Q: What does PBEsol give for HfLaSbO6 (P312, No. 149) (-0.5% (11-20) biaxial strain)?
A: The cell volume per atom is 14.2 Å^3/atom.

Q: What does HSE06 give for BiSc4Se3 (Pmmm, No. 47) (-1.2% [010] uniaxial strain)?
A: The cell volume per atom is 21.6 Å^3/atom.

Q: What does r2SCAN+rVV10 give for Ge3Cl2Br4 (P-3m1) (+1.2% biaxial strain in the (0001) plane)?
A: The cell volume per atom is 28.2 Å^3/atom.

Task: estimate the PET-OMAD-S (machine-learned potential) result for Sc6InGaN8 (C2).
Answer: cell volume per atom 11.1 Å^3/atom

Q: What does PBEsol give for ordered Cd0.8Mg0.2O (R3m, No. 160) (external pressure of 8 GPa)?
A: The cell volume per atom is 14.4 Å^3/atom.

Task: estimate the PBEsol+U result for GdPt3Ge (P4mm).
Answer: cell volume per atom 18.4 Å^3/atom

Task: estimate the PET-OMat-S (machine-learned potential) result for SrLi2Pd (Cmcm).
Answer: cell volume per atom 23.9 Å^3/atom

Q: What does r2SCAN give for LiLa2AuO2S2 (P-4m2)?
A: The cell volume per atom is 18.0 Å^3/atom.

When unstrained Ge (P43212) is measured, the volume is 20.45 Å³/atom (diffraction).
Task: estimate the r2SCAN result for germanium (P4_32_12, No. 96) (+1.5% (100) biaxial strain).
Answer: cell volume per atom 21.4 Å^3/atom

Q: What does rVV10 give for C24H15F6O8PS8 (P-1, No. 2)?
A: The cell volume per atom is 11.2 Å^3/atom.

Task: estimate the HSE06 result for La2S2HF (P-6m2, No. 187).
Answer: cell volume per atom 18.8 Å^3/atom

Task: estimate the r2SCAN result for Ir4Nb3HfCa2 (C222, No. 21) (external pressure of 4 GPa).
Answer: cell volume per atom 20.4 Å^3/atom

Q: What does MACE-MPA-0 (machine-learned potential) give for Ga2Co4TaMg (P4/mmm, No. 123)?
A: The cell volume per atom is 12.8 Å^3/atom.

Task: estimate the MACE-MPA-0 (machine-learned potential) result for SnCa2Te3 (P-3m1, No. 164).
Answer: cell volume per atom 33.1 Å^3/atom

Q: What does r2SCAN give for Pd5V (Cmmm, No. 65)?
A: The cell volume per atom is 14.7 Å^3/atom.

Task: estimate the PBEsol result for SnPb4S2Se3 (R-3m, No. 166).
Answer: cell volume per atom 26.9 Å^3/atom